DFT results

The (110) surface plane of orthorhombic hafnium tin sulfide (HfSnS₄) (Imma, #74) (t_film = 10.4 Å) was studied in PBEsol (remark: doubtful: it includes the strain energy of another functional's geometry), where its surface formation energy equals 0.42 J/m^2.
Within LDA, a neutral vacant germanium site in tetragonal SnGeO₂ (P4/nmm, #129) (periodic cell with 32 atoms) is found to have a theoretical largest energy gap near the Fermi level of 0.547 eV and a theoretical gap between the highest occupied and lowest unoccupied levels of 0.000 eV.
Neutral antisite selenium on the antimony sublattice in rhombohedral antimony selenide (Se-rich environment, 35 atoms per supercell) was studied in r2SCAN+D4 (remark: doubtful: it includes the strain energy of another functional's geometry), where its ΔEf equals 1.28 eV.
Ti substituting for Nb in Ba3MgNb2O9 (P-3m1) (16.7% Ti) was studied in r2SCAN, where its total magnetic moment per cell equals 0.999 μB and its highest spin magnetic moment among all atomic sites equals 0.086 μB.
Within PBE0@PBE, vacancy-ordered double perovskite cesium hexachloroplumbate(IV) is found to have a theoretical band-gap energy of 3.28 eV.
The (11-20) surface of InGaAsBi (R3m) (4.4 Å film) was studied in HSE06+D4, where its theoretical band-gap energy equals 1.65 eV.
tetragonal bismuth vanadate (P4/nbm, #125) was studied in PBEsol, where its compression modulus equals 134 GPa. Experimentally, BiVO4 (C2/c) has a bulk modulus of 150 GPa.
Within r2SCAN+D3(BJ), the (100) surface plane of orthorhombic GaAl₂Sb₂As (Imm2, #44) (t_film = 4.3 Å) is found to have an ionization energy of 5.45 eV.
The (10-10) surface plane of hexagonal Zn₂SSe (P6₃mc, #186) (t_film = 6.8 Å) was studied in PET-OMat-S+D3(BJ) (machine-learned potential), where its surface formation energy equals 0.64 J/m^2.
Within PBE, the (100) surface plane of monoclinic GeSi₄ (C2/m, #12) (slab thickness 11.3 Å, H-passivated) is found to have a theoretical band-gap energy of 1.14 eV. Experimentally, Si0.8Ge0.2 (alloy, amorphous) has an optical gap of 1.62 eV (film, hydrogenated (a-Si1-xGex:H), glow discharge).
A neutral vacant sulfur site (site 1 of 2) in trigonal Mo₂S₂SeTe (P3m1, #156) (periodic cell with 24 atoms) was studied in rev-vdW-DF2 (remark: doubtful), where its total magnetic moment per cell equals 0.116 μB and its highest spin magnetic moment among all atomic sites equals 0.034 μB.
Within r2SCAN, the (110) surface plane of orthorhombic titanium tantalum silicide (TiTaSi₄) (F222, #22) (t_film = 4.1 Å) is found to have an average nearest-neighbor distance of 2.444 Å, a film thickness (nucleus to nucleus) of 3.043 Å and a shortest interatomic distance d_min of 2.402 Å.
A neutral vacant antimony site (next to 2 Al and 2 Ga) in monoclinic gallium aluminum antimonide (Ga₂AlSb₃) (Cm, #8) (30-atom simulation cell, with respect to the elemental phases) was studied in PET-MAD-S 1.6 (machine-learned potential), where its ΔEf equals 3.56 eV.
Substitutional aluminum on the silicon site (site 2 of 3) in a sheet of Si₃H (1 of 24 replaced) was studied in PBEsol, where its lattice parameter a equals 3.842 Å, its thickness between the outermost atoms equals 10.19 Å, its mean dopant-site bond length (CN = 4) equals 2.438 Å and its change in the in-plane area per atom equals 0.028 %.
Within LDA, the (100) surface of CaBGeP (P4/nmm) (10.0 Å film) (remark: doubtful: it includes the strain energy of another functional's geometry) is found to have a surface formation energy of 0.84 J/m^2.
Within LDA, the (10-10) surface plane of NiAs-type nickel bismuthide (t_film = 7.1 Å) is found to have a workfunction of 4.55 eV.
The (010) surface plane of monoclinic Mg₄Se₃Te (Cm, #8) (t_film = 6.5 Å) was studied in HSE06+D3(BJ), where its electron affinity χ equals 2.96 eV.
Within PBE, the (001) surface of HfTi4N5 (Immm) (22.7 Å film) (remark: doubtful: it includes the strain energy of another functional's geometry) is found to have a surface formation energy of 2.61 J/m^2.
The (11-20) surface plane of trigonal scandium copper aluminum oxide (ScCu₂AlO₄) (P-3m1, #164) (t_film = 4.5 Å) was studied in AM05 (remark: doubtful: it includes the strain energy of another functional's geometry), where its surface formation energy equals 1.32 J/m^2.
Within LDA, luzonite-type InGa3P4 (P-43m) is found to have a theoretical largest energy gap near the Fermi level of 0.857 eV and a theoretical gap between the highest occupied and lowest unoccupied levels of 0.857 eV.
rhombohedral Sn₄S₆TeSe (R3m, #160) was studied in PET-OMAD-S (machine-learned potential), where its E_form equals -0.37 eV atom⁻¹.
The (100) surface plane of orthorhombic KO₃Cl (Pnma, #62) (t_film = 6.9 Å) was studied in PBEsol (remark: doubtful: it includes the strain energy of another functional's geometry), where its surface formation energy equals 0.08 J/m^2.
Within PBE, substitutional boron on the beryllium site in alpha-quartz beryllium fluoride (1 of 9 replaced) is found to have a lattice parameter a of 4.933 Å, a unit cell dimension c of 5.409 Å, a mean dopant-site bond length (CN = 4) of 1.425 Å and a volume change per atom of 5.662 %.
The (11-20) surface plane of rhombohedral Al₂NP (R3m, #160) (t_film = 6.9 Å) was studied in PBEsol, where its ionization energy equals 5.27 eV.
YAlSc8N10 (Cmmm) was studied in revPBE (remark: doubtful: it includes the strain energy of another functional's geometry), where its ΔE_mix vs. I4/mmm YSc₄N₅ and I4/mmm AlSc₄N₅ equals 23.48 meV atom⁻¹.
The (11-20) surface plane of rhombohedral magnesium cadmium telluride (MgCdTe₂) (R3m, #160) (t_film = 4.6 Å) was studied in PBEsol, where its surface formation energy equals 0.28 J/m^2.
The (11-20) surface of ScAlN2 (R-3m) (9.2 Å film) was studied in PBE, where its ionization energy equals 3.78 eV.
Within r2SCAN+rVV10, a sheet of monoclinic zirconium tin sulfide (ZrSnS₄) (P2/m, #10) (2 ML) is found to have an electron affinity χ of 6.36 eV.
A sheet of monoclinic niobium molybdenum selenide (NbMoSe₄) (Cm, #8) (3 ML) was studied in PBE+D3(BJ), where its energy of cleavage equals 0.68 J/m^2.
monoclinic Zr₃SiGe₂N₈ (C2, #5) was studied in PBE (remark: doubtful: the cell and its end members may not have kept one structure), where its ΔE_mix vs. C2 Zr₃Ge₃N₈ and C2 Zr₃Si₃N₈ equals 33.16 meV atom⁻¹.
orthorhombic chromium tetraboride (Immm, #71) was studied in LDA, where its volume equals 7.1 Å3/atom. In experiments on it, the volume is 7.45 Å³/atom (diffraction).
orthorhombic hafnium titanium silicide (HfTiSi₂) (Pmc2₁, #26) was studied in LDA (remark: doubtful: it includes the strain energy of another functional's geometry), where its E_form equals -0.85 eV atom⁻¹.